First-principles data

At the r2SCAN meta-GGA level, Li5CuS3 (Cccm) shows a mean atomic volume of 15 Å³ per atom.

At the r2SCAN+D4 level, C2H7As (Cmc21) shows a lattice energy (E_latt) of 30.3 kJ/mol.

At the r2SCAN meta-GGA level, Sr3H5 (P63/mcm) (ISPIN = 1) shows a mean atomic volume of 16 Å³ per atom.

At the PBE0 level, cubic potassium hexafluorogermanate shows a formation energy per atom of -2.9 eV/atom. Measurements on K2GeF6 (P-3m1) find a formation enthalpy of -2603 kJ/mol (at 298 K, by solution calorimetry).

At the PBEsol, at 300 K with vibrations level, Th3RuPt2Al3 (P-62m) shows a finite-temperature volume V at 300 K (DFT-PBEsol, vibrations included) of 20.67 Å³ per atom.

At the r2SCAN meta-GGA level, LiFeAlSi (F-43m) shows a total magnetic moment per atom of 0.0 μ_B/atom.

According to r2SCAN+U, Y4Fe3O12 (C2) has a total magnetic moment per atom of 0.1 μ_B/atom.

At the r2SCAN meta-GGA level, Fe4BP (I422) shows a largest local moment of 2.42 Bohr magnetons, a spontaneous magnetization of 1.74 T, a modulus of the electron spin polarization P(E_F) of 42 % and an energy of the lowest non-ferromagnetic order relative to the ferromagnetic state of 74 meV per magnetic atom.

At the r2SCAN meta-GGA level, CoIn (P6/mmm) shows a mean atomic volume of 18 Å³ per atom.

At the r2SCAN meta-GGA level, CaCoGa5 (P4/mmm) shows a mean atomic volume of 17 Å³ per atom.

At the r2SCAN meta-GGA level, CaMg3GeN4 (Cm) shows a mean atomic volume of 13 Å³ per atom.

At the r2SCAN+U level, Cs3FeO5 (I4/mcm) shows a formation energy per atom of -1.3 eV/atom.